First-principles data

* orthorhombic Zr3SiO4 (space group Imm2, No. 44): PET-OMat-S (machine-learned potential) V/N 12.7 Å³/atom
* tetragonal lutetium tantalate (space group P-4m2, No. 115): PET-OMAD-S+D3(BJ) (machine-learned potential) V/N 10.8 Å³/atom [experiment: LuTaO4 (P2/c): volume 11.92 Å³/atom (diffraction)]